First-principles data

Compound & Space group & Case & Theory & Remark & Result & lab value \\
\hline
GaFeCr$_{2}$N & P4/mmm & neutral point defect Fe$_{\mathrm{Ga}}$, simulation box of 30 atoms & r²SCAN & doubtful & largest spin moment on one atom 3.069 μB & - \\
CuAgF$_{6}$ & R$\bar{3}$ & point defect Zn$_{\mathrm{Cu}}$, substituted fraction x = 1/4 & r²SCAN & - & largest spin moment on one atom 1.048 μB & - \\
MnPbBr$_{4}$ & P2/m & - & HSE06+D3 & - & largest spin moment on one atom 4.580 μB & - \\
TbAgTe2 & P-421m & (100) surface, 3.5 Å film & DFT-LDA & not the ground state & largest spin moment on one atom 6.098 μB & - \\
α-PbO2-type manganous fluoride & - & - & DFT-LDA & - & largest spin moment on one atom 4.816 μB & MnF2 (rutile, P42/mnm): ordered moment = 5 μB (for Mn) \\
Cd26FeS27 & Fm-3m & - & GGA-PBEsol & doubtful: the moment doesn't fit the electron count, so bands are partly filled on this k-mesh & largest spin moment on one atom 3.615 μB & - \\
strontium tin oxide & Imma & point defect Ir$_{\mathrm{Sr}}$, substituted fraction x = 1/8 & r²SCAN & doubtful: the result may have an error that comes from the set-up or the analysis & largest spin moment on one atom 2.191 μB & - \\
LiNbO3-type MgTiO3 & R3c & W substituting for Ti, 1 in 8 & r²SCAN & doubtful: two programs disagree under PBEsol & largest spin moment on one atom 1.217 μB & - \\
Nd2Cu2Cd & Cmmm & (110) surface, 4.0 Å film & PBEsol+SOC & - & largest spin moment on one atom 3.293 μB & - \\
M-type GdTaO4 & C2/c & - & HSE & - & largest spin moment on one atom 6.843 μB & - \\
lithium manganese dioxide & Fddd & - & optPBE-vdW & - & largest spin moment on one atom 3.435 μB & LiMnO2 (Pmmn): ordered moment = 3.69 μB (for Mn, 11 K, neutron powder diffraction) \\
Al$_{2}$TiLa$_{3}$O$_{9}$ & Cmmm & - & HSEsol & - & largest spin moment on one atom 0.618 μB & - \\
CoCs$_{2}$SiO$_{4}$ & Cmc2$_{1}$ & - & PBEsol+U & - & largest spin moment on one atom 2.723 μB & - \\
CsMnBr3 & P63/mmc & - & N12 & not the ground state & largest spin moment on one atom 4.340 μB & ordered moment = 3.3 μB (for Mn, extrapolated to 0 K, by neutron scattering) \\
Bi$_{2}$NdO$_{4}$I & P4/mmm & - & SOGGA11 & - & largest spin moment on one atom 2.856 μB & - \\
VAg$_{2}$BaSe$_{4}$ & I222 & - & HSE & - & largest spin moment on one atom 1.223 μB & - \\
GaRuF$_{6}$ & R$\bar{3}$ & - & vdW-DF-cx & - & largest spin moment on one atom 0.821 μB & - \\
majindeite (Mo$_{3}$Mg$_{2}$O$_{8}$) & - & point defect Mn$_{\mathrm{Mg}}$ (4-fold site), substituted fraction x = 1/4 & r²SCAN & doubtful: this method may have relaxed the cell to another structure than the given one & largest spin moment on one atom 4.067 μB & - \\
orthorhombic perovskite CoNaF$_{3}$ (1 0 0) surface & - & slab thickness = 5.6 Å & GGA-PBEsol & not the ground state & largest spin moment on one atom 2.520 μB & - \\
NiCoCa$_{4}$O$_{6}$ & C2/m & - & r²SCAN & - & largest spin moment on one atom 2.410 μB & - \\
In$_{6}$ZnSiN$_{8}$ & P$\bar{4}$2m & point defect Al$_{\mathrm{Si}}$, substituted fraction x = 1/4 & r²SCAN & - & largest spin moment on one atom 0.065 μB & - \\
FeN2 & Pnnm & - & HSE & - & largest spin moment on one atom 0.004 μB & - \\
Al$_{4}$Co$_{8}$Sc$_{3}$Zr & Pm$\bar{3}$m & - & r²SCAN & - & largest spin moment on one atom 0.799 μB; energy of mixing from ZrCo2Al and ScCo2Al in the Pm-3m structure -0.110 meV/atom; Poisson's ratio (Hill average) 0.263; longitudinal speed of sound in a polycrystal 6.316 km/s; transverse speed of sound in a polycrystal 3.582 km/s; elastic Debye temperature 498.7 K & - \\
GdRbTe$_{4}$ (1 0 0) surface & P4/nbm & slab thickness = 13.5 Å & HSE & - & largest spin moment on one atom 6.907 μB & - \\